Calculated properties

Task: estimate the r²SCAN result for La3TiAl2O9 (P-3m1) (at 3 GPa).
Answer: average DOS within approximately ±0.4 eV of the Fermi level 0.235 states/eV per atom, spin polarization near E_F 80.74 % and maximum local spin moment 0.699 μ_B

Task: estimate the r²SCAN result for barium calcium yttrium oxide (BaCaY₂O₈) (Cm).
Answer: calculated bandgap 0.0 eV

Task: estimate the MN15 result for CaBi2O6 (P-31m) (+1% biaxial strain in the (10-10) plane, other dimensions held).
Answer: calculated minimum direct band gap 4.614 eV

Q: What does GGA-PBEsol give for PbCd₂SSe₂ (Cm) (remark: doubtful)?
A: The direction-averaged hole mass m_h (harmonic mean) is 0.908 m₀.

Q: What does rVV10 give for carbon ditelluride (Cmce) (pressurized to 1.5 GPa)?
A: The lowest q = 0 optical phonon frequency ν_opt (minus sign if imaginary) is 39.74 cm-1.

Task: estimate the LDA result for chromium rhodium selenide (CrRh₂Se₄) (C2/m) (120° spin-spiral state).
Answer: net magnetization 0.0 μB per atom

Q: What does GGA-PBEsol give for the V-Pd compound VPd₂ (Immm)?
A: The V/N is 14 Å3/atom.
In experiments on it, the volume is 14.18 Å³/atom (diffraction).

Task: estimate the GGA-PBEsol result for the Ta-Nb compound Ta₃Nb (Cmcm).
Answer: enthalpy of formation 0.0 eV atom⁻¹

Q: What does HSE give for the Pt-In compound Pt₂In (P6₃/mmc) (biaxially strained by -1% in the (0001) plane)?
A: The average DOS within approximately ±0.2 eV of the Fermi level is 0.203 states/eV per atom, the strain-induced change in total energy is 4.525 meV atom⁻¹ and the mean in-plane normal stress in the tension-positive convention is -4.424 GPa.

Task: estimate the PET-OMat-S (machine-learned potential) result for Mn3NiS6 (R-3).
Answer: lowest q = 0 optical phonon frequency ν_opt (minus sign if imaginary) 108.5 cm-1

Task: estimate the TASK result for LiCu₂AgZrSe₄ (P4̄2m) (+4.5% shear, axes [001] and [100]).
Answer: calculated bandgap 2.4 eV

Q: What does HISS give for strontium uranium copper sulfide (Sr₂UCu₂S₅) (C2/m) (uniaxial strain ∥ [001]: +3%, transverse dimensions constant)?
A: The maximum local spin moment is 1.885 μ_B.

Task: estimate the HSE result for lithium manganese chloride (Li₂MnCl₄) (I4̄2m) (120° spin-spiral state).
Answer: net magnetization 0.0 μB per atom

Task: estimate the HSE result for magnesium hafnium titanium nitride (Mg₂HfTiN₄) (P1) (remark: doubtful: the cells may differ in a second way, such as a distortion that only some of them made, so their differences needn't come from the stated change).
Answer: average nearest-neighbour interatomic distance 2.093 angstrom

Task: estimate the HSEsol result for lithium tantalum selenide (Li₃TaSe₄) (I4̄2m).
Answer: V/N 24 Å3/atom

Task: estimate the r²SCAN+D3(BJ) result for indium monoselenide (P6₃mc).
Answer: calculated minimum direct band gap 0.849 eV
In experiments on InSe (rhombohedral, R3m), the smallest direct gap is 1.35 eV.

Q: What does PBEsol+DMFT give for strontium hafnium nickel oxide (Sr₂HfNiO₆) (P4/mmm) (-2.25% biaxial strain parallel to (110), zero out-of-plane strain)?
A: The largest screened d-shell local moment in the paramagnetic phase is 0.153 μ_B, the maximum equal-time d-shell moment is 1.219 μ_B and the quasiparticle mass enhancement is 1.147.

Task: estimate the MACE-MPA-0 (machine-learned potential) result for the Ru-Cu-Al compound Ru₂CuAl₆ (C2/c).
Answer: bulk elastic modulus 103 GPa

Q: What does r²SCAN give for the Ti-Co-Ir-Al compound TiCoIrAl (P4₂22)?
A: The a is 5.998 angstrom, the c lattice constant is 6.009 angstrom, the density ρ is 10.02 g/cm3 and the average nearest-neighbour interatomic distance is 2.579 angstrom.

Q: What does r²SCAN+SOC give for the Sc-Ru-Co compound Sc₄RuCo (I422) (pressurized to 6 GPa)?
A: The average DOS within approximately ±0.2 eV of the Fermi level is 0.899 states/eV per atom.

Q: What does r²SCAN give for indium hafnium tin oxide (In₄Hf₂SnO₁₂) (P1) (remark: doubtful)?
A: The direction-averaged hole mass m_h (harmonic mean) is 2.727 m₀.

Task: estimate the LAK result for molybdenum tungsten boride (MoWB₄) (R3̄m) (R3̄m-type order, 14% pairs of dissimilar atoms) (remark: doubtful: it includes the strain energy of another functional's geometry).
Answer: enthalpy of formation -0.4 eV atom⁻¹

Q: What does GGA-PBEsol give for Cu4O3 (I41/amd) (-0.75% uniaxial strain along [100]) (remark: doubtful)?
A: The strain-induced change in total energy is 0.204 meV atom⁻¹ and the stress along the uniaxial loading direction (positive for tension) is -0.732 GPa.

Task: estimate the r²SCAN+rVV10 result for Cr₂MoS₂Se₄ (P3m1).
Answer: median energy of optical excitations 3.053 eV